Zn2SiO4 (I-42d), Mn substituting for Si, 1 in 4 by DFT (r2SCAN) -> net spin magnetic moment per cell 2.999 Bohr magnetons, largest on-site spin moment 2.752 Bohr magnetons
Ti<sub>3</sub>Ru<sub>2</sub>Au (P4/mmm) by DFT (r2SCAN) -> length of lattice vector a 3.058 angstrom, lattice parameter c 9.853 angstrom
Zr10Ga6N (P-31m), neutral N-on-Ga antisite, 34-atom cell, from the pure elements by DFT (r2SCAN) -> E<sub>form</sub> -0.09 eV
Sr<sub>2</sub>Pt<sub>4</sub>Zn<sub>3</sub>Ga (P-4m2) by hybrid DFT (HSE06) -> density of states N(E) averaged over approximately E<sub>F</sub> ± 0.4 eV 0.276 states/eV per atom
Pd<sub>12</sub>Ag<sub>3</sub>Cu (P4/mmm), neutral silver vacancy defect (site 2 of 2), 32-atom host supercell by DFT (PBEsol) -> density of states N(E) averaged over approximately E<sub>F</sub> ± 0.4 eV 1.011 states/eV per atom
Nb5Si3 (Fmmm), Ta substituting for Nb (11-fold site), 1 in 20 by hybrid DFT (HSE06) (remark: doubtful: it includes the strain energy of another functional's geometry) -> energy of substitution 0.12 eV
AuSn<sub>2</sub>Bi (R3m), (11-20) slab, slab thickness = 6.4 Å by WC -> vacuum work function 3.99 eV
cubic zinc sulfide by hybrid DFT (HSE06) -> mean atomic volume 20.0 Å3/atom; vs experiment: volume 20.51 Å³/atom (diffraction)
Sr<sub>3</sub>Fe<sub>2</sub>GaO<sub>9</sub> (P-3m1), nickel incorporated on the iron sublattice, 1 in every 6 substituted by DFT (PBEsol) -> density of states N(E) averaged over approximately E<sub>F</sub> ± 0.4 eV 0.238 states/eV per atom, spin polarisation near the Fermi level -12.99 %, net spin magnetic moment per cell 16.96 Bohr magnetons, largest on-site spin moment 2.426 Bohr magnetons
HfTi<sub>2</sub>C<sub>2</sub>N (I4mm), neutral hydrogen in an interstitial position, 30-atom host supercell by DFT (PBEsol) -> density of states N(E) averaged over approximately E<sub>F</sub> ± 0.4 eV 0.269 states/eV per atom
CaGaI<sub>3</sub> (C2/m) by DFT (r2SCAN) -> ΔH<sub>f</sub> -1.36 eV atom⁻¹
Zn<sub>3</sub>TeS<sub>2</sub> (Cmc2<sub>1</sub>) by DFT (r2SCAN) -> mean atomic volume 22.2 Å3/atom
CoNi5 (Cmmm), (010) surface, 10.4 Å film by DFT (PBEsol) -> density of states N(E) averaged over approximately E<sub>F</sub> ± 0.2 eV 1.365 states/eV per atom, spin polarisation near the Fermi level -80.65 %, largest on-site spin moment 1.777 Bohr magnetons
Pt3Bi4Te2 (P31m), (10-10) surface, 18.3 Å film by PET-OMat-S (machine-learned potential) -> surface formation energy 0.50 J/m²
Nb4Pt4S15Br (P3m1) by TPSS -> density of states N(E) averaged over approximately E<sub>F</sub> ± 0.4 eV 0.327 states/eV per atom
hexagonal InGaO3 (P63/mmc), W substituting for In, 1 in 8 by r2SCAN+rVV10 (remark: doubtful: the moment doesn't fit the electron count, so bands are partly filled on this k-mesh) -> net spin magnetic moment per cell 2.854 Bohr magnetons, largest on-site spin moment 2.129 Bohr magnetons
SrAu<sub>4</sub>Sb (F-43m), neutral gold antisite on the antimony site, 24-atom host supercell by hybrid DFT (HSE06) -> density of states N(E) averaged over approximately E<sub>F</sub> ± 0.4 eV 0.169 states/eV per atom
Ti<sub>3</sub>CrTe<sub>8</sub> (R-3m), neutral tellurium vacancy defect (next to 1 Cr and 2 Ti), 24-atom host supercell by PBEsol+DMFT -> largest lasting magnetic moment of any d shell in the paramagnetic regime 3.951 Bohr magnetons, largest unscreened (instantaneous) d-shell local moment 4.087 Bohr magnetons
YInIr<sub>2</sub>O<sub>7</sub> (Imma) by hybrid DFT (HSE06) -> ΔH<sub>f</sub> -1.62 eV atom⁻¹
Y<sub>2</sub>TeS (R3m), phosphorus incorporated on the tellurium sublattice, 1 in every 13 substituted by OFR2 (remark: doubtful: it includes the strain energy of another functional's geometry) -> energy of substitution 0.08 eV
Zr6Ni2Si5Ge (P1), far pair by mBEEF -> density of states N(E) averaged over approximately E<sub>F</sub> ± 0.4 eV 0.465 states/eV per atom
RhSn2 (Fm-3m), (110) surface, 11.2 Å film by DFT (PBEsol) -> surface formation energy 1.01 J/m²
NbCo<sub>2</sub>Cu (Fm-3m), neutral cobalt antisite on the niobium site, vs. pure elements, 32 atoms/cell by PET-OMat-S (machine-learned potential) -> E<sub>form</sub> 1.21 eV
BaAuSn (P6<sub>3</sub>/mmc) by DFT (PBEsol) -> single-crystal elastic constant C33 47.22 GPa, single-crystal elastic constant C44 16.75 GPa, polycrystalline Poisson's ratio ν (Hill average) 0.343, polycrystalline longitudinal elastic wave velocity v<sub>l</sub> 2.922 km/s, transverse sound velocity v<sub>t</sub> of the polycrystalline aggregate 1.429 km/s, elastic-constant Debye temperature T<sub>D</sub> 152.4 K